1. PbFe2BaO6 in #123, -0.8% biaxial strain in the (001) plane: DFT-PBE maximum spin magnetic moment on a single atom 2.857 Bohr magnetons, mean in-plane stress (negative in compression) -2.018 GPa
2. SnCdBr6 in #146: PBE+D3(BJ) static εr 7.5
3. ZnSn2CuO4 in #99, at 2 GPa: r2SCAN+rVV10 DOS within ~0.2 eV of EF 0.200 states/eV per atom
4. Cu2RbKF6 in #225: DFT-PBE atomic volume 13.9 Å3/atom
5. IrTi7Si8 in #6, -0.5% biaxial strain in the (001) plane: MACE-MPA-0 (machine-learned potential) E_strained − E_unstrained 0.489 meV/atom, mean in-plane stress (negative in compression) -1.077 GPa
6. cubic ZrBaO3 in #221, -2.25% biaxial strain in the (001) plane: CHGNet 0.3.0+D3(BJ) (machine-learned potential) atomic volume 14.7 Å3/atom [measured: unstrained ZrBaO3 (Pm-3m): volume = 14.73 Å³/atom (diffraction)]
7. ZnAgCa in #12, -1.5% biaxial strain in the (001) plane: DFT-PBEsol atomic volume 20.9 Å3/atom
8. NiPd2MoGe2 in #115, -0.8% biaxial strain in the (100) plane: MACE-MPA-0 (machine-learned potential) E_strained − E_unstrained 0.679 meV/atom, mean in-plane stress (negative in compression) -0.931 GPa
9. 2H-WSe2 in #194, -1.2% biaxial strain in the (0001) plane: optB88-vdW atomic volume 21.1 Å3/atom [measured: unstrained WSe2 (P63/mmc): volume = 20.26 Å³/atom (diffraction)]
10. TiSiC2 in #186, on the lattice of HfSiC2: PBE0 calculated lowest direct bandgap 2.755 eV
11. CuAu-ordered GaAlAs2, +1% uniaxial strain along [100], other dimensions held: GFN1-xTB (tight binding) E_strained − E_unstrained 0.737 meV/atom, σ_uniaxial (tensile > 0) 1.027 GPa
12. B4 MgSe: DFT-r2SCAN calculated bandgap energy 3.36 eV [measured: MgSe (zinc blende, F-43m): band gap = 4.05 eV (300 K)]
13. Pb4SnSSe4 in #12: PET-OMat-S (machine-learned potential) atomic volume 29.0 Å3/atom
14. In2TeSe in #8, -3.6% biaxial strain in the (001) plane: PBE+D3(BJ) calculated lowest direct bandgap 0.833 eV
15. CdCa3F8 in #65, -3% uniaxial strain along [001], other dimensions held: SevenNet-l3i5 (machine-learned potential) E_strained − E_unstrained 5.141 meV/atom, σ_uniaxial (tensile > 0) -4.033 GPa
16. fluorite-type SrCl2: HSE06@PBE calculated bandgap energy 6.69 eV [measured: band gap = 7.5 eV]
17. Sn5Si3 in #215: PET-OMat-S (machine-learned potential) Vickers hardness (empirical model) 4.614 GPa, longitudinal sound speed in the polycrystalline material 4.304 km/s, transverse wave speed cT in a polycrystalline solid 2.555 km/s, θD from elastic constants 270.9 K
18. BNbO4 in #141: DFT-HSE06 calculated lowest direct bandgap 4.200 eV
19. FeMgCaH6 in #216, -0.75% biaxial strain in the (110) plane: SevenNet-0 (machine-learned potential) (remark: without LO-TO splitting) maximum zone-center phonon frequency (no LO-TO splitting) 2013 cm-1
20. Na4PNI2 in #156: PBE+D3 DOS within ~0.2 eV of EF 0.215 states/eV per atom
21. Mg2SrN2 in #164, -3.6% biaxial strain in the (0001) plane: DFT-PBEsol average high-frequency dielectric constant 6.240, isotropically averaged refractive index n(λ → ∞) 2.498
22. AlIn5As6 in #8: PBE0 calculated lowest direct bandgap 1.300 eV
23. Sc4GaN5 in R-3m: DFT-PBE atomic volume 11.2 Å3/atom
24. Cd2SeTe in #31, +6.75% shear strain between [001] and [100]: HSE06@PBE calculated lowest direct bandgap 0.956 eV
25. luzonite Ga3AlAs4 in P-43m, +2.4% biaxial strain in the (001) plane: DFT-r2SCAN mh* (harmonic average over directions) 0.133 m0, E_strained − E_unstrained 9.526 meV/atom, mean in-plane stress (negative in compression) 2.722 GPa
26. delta′-NbN in #194, +2% biaxial strain in the (0001) plane: PET-OMat-S (machine-learned potential) (remark: without LO-TO splitting) maximum zone-center phonon frequency (no LO-TO splitting) 633 cm-1
27. 211 MAX phase AlNb2C: DFT-PBEsol atomic volume 14.3 Å3/atom
28. Ti2ZrHf2O10 in #160: PET-OMat-S (machine-learned potential) (remark: without LO-TO splitting) maximum zone-center phonon frequency (no LO-TO splitting) 641 cm-1
29. GaAlSc2O6 in #8, -1.2% biaxial strain in the (010) plane: DFT-PBE me* 0.54 m0
30. WO2 in #136, on the lattice of GeO2: DFT-PBEsol mean nearest-neighbour distance 1.845 angstrom, mean bond length between the W site and its 6 nearest neighbours 1.903 angstrom
31. PdSbI in #29, -4.5% biaxial strain in the (001) plane, other dimensions held: PBE+D3(BJ) mean nearest-neighbour distance 2.650 angstrom, minimum distance from I to its nearest neighbors 2.716 angstrom, longest I–X distance (X = first-shell neighbor) 3.066 angstrom
32. GaB5N4P2 in #38, at 1 GPa: PBE0@PBE calculated lowest direct bandgap 1.645 eV